r2SCAN+D3(BJ) gives SnSe2 (R3m) (remark: without LO-TO splitting) a highest phonon wavenumber at q = 0 (without LO–TO splitting) of 227 cm⁻¹.

r²SCAN gives MoNi4 (I4/m) a density of states within about 0.2 eV of the Fermi energy of 0.982 states/eV per atom, a ħω_p (directional average) of 3.247 eV, a c-axis Drude plasma frequency of 3.796 eV, an orientationally averaged ρλ figure of merit of 11.01 10⁻¹⁶ Ω m², a resistivity–mean free path product in the basal plane of 12.54 10⁻¹⁶ Ω m² and a ρ_0λ along c of 8.839 10⁻¹⁶ Ω m².

r2SCAN+D3(BJ) gives Ga6Se5S (P3m1) (remark: without LO-TO splitting) a highest phonon wavenumber at q = 0 (without LO–TO splitting) of 331 cm⁻¹.

r²SCAN gives CaZn4Se5 (I-4m2) a mean atomic volume of 24.9 Å³/atom.

LDA gives CaTlInBr3Cl (Cm) (remark: doubtful: it relaxed to a cell whose proportions differ from the given one's by over 8%) a mean atomic volume of 29.1 Å³/atom.

HISS gives CdAg6Al (P-6m2) a density of states within about 0.2 eV of the Fermi energy of 0.266 states/eV per atom.

PBEsol predicts that CdHgO2 (R-3m) has a mean atomic volume of 16.2 Å³/atom. In the lab, CdHgO2 (C2/m) shows a volume of 15.04 Å³/atom (diffraction).

PBEsol gives CsMg3ZnPAs2 (Pmm2) an electron effective mass of 0.28 m₀.